DFT results

| Formula | Space group | System | Method | Remark | Result | experiment |
|---|---|---|---|---|---|---|
| Bi$_{3}$SbTe$_{6}$ | Cm | two-dimensional (2D) nanosheet, N = 2 layers | PBE+D4 | doubtful | ionization potential 4.93 eV | - |
| ordered Hf$_{0.5}$Zr$_{0.5}$Cl$_{4}$ | P2 | - | hybrid DFT (HSE06) | - | computed band gap E$_{g}$ 4.89 eV | - |
| (10$\bar{1}$0)-oriented B4 MgSe surface | - | 11.0-Å-thick slab | HSE06@PBE | - | ionization potential 6.88 eV | - |
| (110)-oriented L10 MgIn surface | - | 9.3-Å-thick slab | DFT (PBEsol) | doubtful: it includes the strain energy of another functional's geometry | surface energy 0.67 J/m² | - |
| MgCdSn2O6 | R3 | neutral Mg vacancy, 40-atom cell | DFT (PBE) | - | average outward relaxation of the first-neighbor shell around the defect 0.133 Å; largest atomic shift in the host crystal 0.163 Å | - |
| face-centered cubic Pt | - | neutral nitrogen interstitial defect ($\mathrm{N_{i}}$), 27-atom cell, chemical potentials of the pure elements | SevenNet-0 (machine-learned potential) | - | formation energy 1.88 eV | - |
| ScGaAl$_{2}$P$_{4}$ (scandium gallium aluminum phosphide) | P4/mmm | at a (001) biaxial strain of +3% | vdW-DF-cx | - | density of states within about 0.4 eV of the Fermi energy 0.278 states/eV per atom | - |
| Ge$_{2}$SiC | P$\bar{4}$m2 | phosphorus-on-silicon substitution ($\mathrm{P_{Si}}$), 1 out of 8 | rev-vdW-DF2 | - | density of states within about 0.4 eV of the Fermi energy 0.133 states/eV per atom | - |
| (111)-oriented delta-TiH$_{2}$ surface | - | 12.8-Å-thick slab | optB88-vdW | - | surface energy 1.50 J/m² | - |
| GeSi3 | Pmn21 | (100) surface, 5.8 Å film, hydrogen-capped | DFT (PBEsol) | - | conduction band minimum below the vacuum level 3.36 eV | - |
| InGa2AlSb4 | Cm | - | SevenNet-l3i5+D3(BJ) (machine-learned potential) | - | bulk modulus 43 GPa | - |
| TlGaSe$_{2}$ (thallium gallium selenide) | P$\bar{6}$m2 | neutral antisite thallium on the gallium sublattice ($\mathrm{Tl_{Ga}}$), periodic cell with 32 atoms | PBE+D3(BJ) | - | average outward relaxation of the first-neighbor shell around the defect 0.190 Å; largest atomic shift in the host crystal 0.366 Å | - |
| Si3C | R3m | (11-20) surface, 4.9 Å film | PET-OMat-S (machine-learned potential) | - | surface energy 1.08 J/m² | - |
| MgZn4O5 | Cm | - | DFT (PBE) | - | computed band gap E$_{g}$ 1.14 eV | Mg0.2Zn0.8O (wurtzite, P63mc): band gap 3.58 eV (film, 300 K, UV-Vis transmittance and reflectance) |
| SrZrTe$_{6}$ (strontium zirconium telluride) | Amm2 | two-dimensional (2D) nanosheet, 1 ML | vdW-DF-C09 | - | ΔH$_{f}$ -0.66 eV atom⁻¹ | - |
| (101)-oriented Bi$_{2}$O$_{2}$Se surface | I4/mmm | 7.5-Å-thick slab | PET-OMat-S (machine-learned potential) | - | surface energy 0.35 J/m² | - |
| CsRbAgSbCl$_{6}$ | F$\bar{4}$3m | - | HSE06@PBE | - | computed band gap E$_{g}$ 2.16 eV | - |
| Mg$_{2}$ZnSiO$_{5}$ | Cmme | - | DFT (PBE) | - | ΔH$_{f}$ -2.44 eV atom⁻¹ | - |
| HfSnSi2O8 | Immm | - | DFT (PBEsol) | - | static k value 15.9 | - |
| Co-Ni-Al compound CoNiAl$_{2}$ | Pmma | (100) facet, 8.1-Å-thick slab | MEAM (force field) | - | surface energy 1.58 J/m² | - |
| KGdO$_{2}$ (potassium gadolinium oxide) | R$\bar{3}$m | (11$\bar{2}$0) facet, 5.2-Å-thick slab | DFT (PBEsol) | - | highest spin magnetic moment among all atomic sites 6.764 μB | - |
| (11$\bar{2}$0)-oriented ordered Mg$_{0.25}$Cd$_{0.75}$Se$_{0.5}$Te$_{0.5}$ surface | P3m1 | 4.5-Å-thick slab | DFT (PBE) | - | average nearest-neighbor distance 2.644 Å; vertical distance between the film's topmost and bottommost nuclei 3.037 Å; shortest interatomic distance 2.522 Å | - |
| MgGeO$_{3}$ | C2/m | - | DFT (PBE) | doubtful | hole eff. mass (directional harmonic avg.) 3.449 m0 | - |
| Sr-Ga-Al compound SrGa$_{2}$Al$_{2}$ | C2/m | (010) facet, 4.4-Å-thick slab | DFT (PBEsol) | - | surface energy 0.90 J/m² | - |